| Compound | Symmetry | System | experimental value | Functional | Volume [Å³ per atom] |
|---|---|---|---|---|---|
| InTe | P63/mmc | - | InTe (Fm-3m): volume = 29.22 Å³/atom (diffraction) | PBE+D3(BJ) | 35.0 |
| MgZn$_{3}$SSe$_{3}$ | Pm, #6 | +1% biaxial strain in the (001) plane | - | r²SCAN | 22.9 |
| TiIr3O8 | C2/m | +3.6% uniaxial strain along [010] | - | GGA-PBE | 11.0 |
| Bi$_{3}$SbPO$_{4}$Cl | Cm, #8 | - | - | GGA-PBE | 19.2 |